[DFT-LDA] In4P3As (P-4m2) (remark: doubtful: the gap is so narrow that the bands may be crossed or inverted): calculated smallest direct gap = 0.138 eV
[HSE06@PBE] chalcopyrite zinc silicon diarsenide: calculated smallest direct gap = 1.755 eV; vs expt.: smallest direct gap 2.12 eV (chalcopyrite, 300 K, A transition, pseudodirect material)
[HSE06@PBE] wurtzite zinc monoxide, +3.6% equibiaxial strain in (0001): calculated smallest direct gap = 2.541 eV; vs expt.: unstrained ZnO (wurtzite, P63mc): band gap 3.2 eV
[PBE+D3(BJ)] wurtzite zinc monosulfide: calculated smallest direct gap = 2.239 eV; vs expt.: band gap 3.91 eV (2H, 2 K, gap at Gamma)
[DFT (PBE)] cubic boron monophosphide: calculated smallest direct gap = 3.424 eV; vs expt.: BP (F-43m): smallest direct gap 4.25 eV (film, photo- and electroreflectance)
[HSE06@PBE] cubic trisodium antimonide: calculated smallest direct gap = 1.089 eV; vs expt.: Na3Sb (α, P63/mmc): band gap 1.1 eV
[GW (G₀W₀@PBE)] 3C-SiC (F-43m), +2% uniaxial strain along [001]: calculated smallest direct gap = 5.572 eV; vs expt.: unstrained SiC (3C, F-43m): smallest direct gap 6.0 eV (298 K)
[PBE+D4] NaInO2 (sodium indate) (R-3m, no. 166), -2.25% [0001] uniaxial strain: calculated smallest direct gap = 2.150 eV; vs expt.: unstrained NaInO2 (R-3m): band gap 3.9 eV (powder)
[HSE06@PBE] InBPSb (R3m, no. 160), -1.5% equibiaxial strain in (0001): calculated smallest direct gap = 1.522 eV
[PBE0@PBE] rhombohedral lanthanum aluminium oxide, -0.5% equibiaxial strain in (0001): calculated smallest direct gap = 6.654 eV; vs expt.: unstrained LaAlO3 (perovskite, R-3c): band gap 5.6 eV
[HSE06@PBE] Na3OCl (Pm-3m), +1.5% biaxial strain in the (001) plane, other dimensions held: calculated smallest direct gap = 3.618 eV
[DFT (PBEsol)] wurtzite BeO (P63mc): calculated smallest direct gap = 7.617 eV; vs expt.: band gap 10.6 eV
[GW (G₀W₀@PBE)] ordered Sc0.5In0.5N (P4/mmm, no. 123), shear strain of +1.2% between the [001] and [110] directions: calculated smallest direct gap = 1.479 eV
[DFT-LDA] rock salt calcium monoselenide, P = 1 GPa: calculated smallest direct gap = 2.751 eV; vs expt.: CaSe (Fm-3m) at ambient pressure: smallest direct gap 4.9 eV (at an unstated temperature)
[rSCAN] HfPtSi (hafnium platinum silicide) (F-43m, no. 216), +1.5% (111) biaxial strain, out-of-plane dimension fixed: calculated smallest direct gap = 2.369 eV
[HSE06@PBE] rock-salt NaF (Fm-3m): calculated smallest direct gap = 8.512 eV; vs expt.: band gap 11.0 eV